Calculated properties

## InSeI (space group P3m1)
HSEsol results
calculated E<sub>gap</sub>: 2.20 eV

## HfTa<sub>4</sub>C<sub>3</sub>N (space group Cm)
DFT (LDA) results
calculated E<sub>gap</sub>: 0.00 eV

## CdB2O4 (space group I4/m), -2.4% uniaxial strain along [001]
DD-RSH-CAM results
calculated E<sub>gap</sub>: 6.18 eV

## KScTe<sub>2</sub> (space group P6<sub>3</sub>/mmc)
GW (G0W0 from HSE06) results
calculated E<sub>gap</sub>: 2.08 eV

## CsNa<sub>2</sub>As (space group Fm-3m)
HSEsol results
calculated E<sub>gap</sub>: 1.27 eV

## RuF2I2 (space group Cmmm)
PBE0 results
calculated E<sub>gap</sub>: 1.94 eV

## Ca<sub>2</sub>AgSbS<sub>4</sub> (space group P2/m)
DFT-HSE06 results
calculated E<sub>gap</sub>: 1.75 eV

## HfV<sub>5</sub>Cr<sub>2</sub> (space group I4/mmm)
DFT-r2SCAN results
calculated E<sub>gap</sub>: 0.00 eV

## KLaSn<sub>2</sub>O<sub>6</sub> (space group P4/mmm), uniaxial strain ε = -1.2% along [100]
HSE06@PBE results
calculated E<sub>gap</sub>: 3.25 eV

## Co<sub>2</sub>WGe<sub>2</sub> (space group I4/mmm)
DFT (LDA) results
calculated E<sub>gap</sub>: 0.00 eV

## Ca<sub>7</sub>Bi<sub>3</sub>O<sub>2</sub> (space group I4/mmm), +2.4% (001) biaxial strain
DFT-HSE06 results
calculated E<sub>gap</sub>: 0.00 eV

## In<sub>3</sub>BP<sub>2</sub>As<sub>2</sub> (space group Cmm2)
DFT-HSE06 results
calculated E<sub>gap</sub>: 0.80 eV

## FeCoAl (space group P63/mmc)
WC results
calculated E<sub>gap</sub>: 0.00 eV

## TiZr3S4Se4 (space group P3m1), at 1 GPa
r²SCAN+D3(BJ) results
remark: doubtful: the gap is so narrow that the bands may be crossed or inverted
calculated E<sub>gap</sub>: 0.06 eV

## CoAg<sub>4</sub>Cu<sub>3</sub> (space group P3m1), -0.75% (10-10) biaxial strain
DFT-r2SCAN results
calculated E<sub>gap</sub>: 0.00 eV

## Mg<sub>2</sub>SnSiN<sub>4</sub> (space group I-42m)
optB88-vdW results
calculated E<sub>gap</sub>: 1.47 eV

## RbNaBa2P2 (space group P-4m2)
DFT-r2SCAN results
calculated E<sub>gap</sub>: 1.22 eV

## Sn6H14O5 (space group C2), at 3 GPa
rVV10 results
calculated E<sub>gap</sub>: 0.88 eV

## TlHBr2 (space group I4/mcm), +3% shear strain between [110] and [001]
DFT-HSE06 results
calculated E<sub>gap</sub>: 3.46 eV

## Co<sub>2</sub>AlSi (space group Fm-3m), AFM stacking of FM (111) layers
WC results
calculated E<sub>gap</sub>: 0.00 eV

## CdSe<sub>2</sub> (space group Fm-3m)
DFT-HSE06 results
calculated E<sub>gap</sub>: 0.00 eV

## TiZrCN (space group R3m)
DFT-PBEsol results
calculated E<sub>gap</sub>: 0.00 eV

## Ge<sub>2</sub>Sn<sub>3</sub>ZnO<sub>6</sub> (space group P4mm), under 1 GPa pressure
evGW@r²SCAN results
calculated E<sub>gap</sub>: 1.20 eV

## Co<sub>3</sub>Cu<sub>2</sub>Ni (space group C2/m), cell parameters taken from Co<sub>3</sub>Cu<sub>2</sub>Al
PBEsol+DMFT results
calculated E<sub>gap</sub>: 0.00 eV

## Nb<sub>2</sub>MoIr (space group Fm-3m)
DFT-PBEsol results
calculated E<sub>gap</sub>: 0.00 eV

## Bi<sub>2</sub>S<sub>3</sub> (space group Pccn), +1.6% (001) biaxial strain
DFT-r2SCAN results
calculated E<sub>gap</sub>: 2.02 eV
measured: unstrained Bi2S3 (phase not stated): band gap 1.3 eV (direct, approximate)

## GaAl<sub>2</sub>N<sub>3</sub> (space group P3m1)
DFT-PBEsol results
calculated E<sub>gap</sub>: 2.95 eV
measured: GaAl2N3 (alloy, P63mc): band gap 4.87 eV (film, optical transmittance and reflectance)

## CsSrBr<sub>3</sub> (space group P4/mbm)
PBEsol+D3 results
calculated E<sub>gap</sub>: 4.58 eV

## SrPbCr<sub>2</sub>O<sub>8</sub> (space group I-4m2), cell parameters taken from SrCaCr<sub>2</sub>O<sub>8</sub>
CAM-B3LYP+SOC results
calculated E<sub>gap</sub>: 6.44 eV

## TiW<sub>2</sub>MoCo<sub>8</sub> (space group P3m1)
DFT-r2SCAN results
calculated E<sub>gap</sub>: 0.00 eV

## oxammite (C<sub>2</sub>H<sub>10</sub>N<sub>2</sub>O<sub>5</sub>), under 8 GPa pressure
DD-RSH-CAM results
calculated E<sub>gap</sub>: 7.54 eV

## ScAl<sub>3</sub>N<sub>4</sub> (space group R3m), -2.25% (11-20) biaxial strain
DD-r²SCANH results
calculated E<sub>gap</sub>: 4.82 eV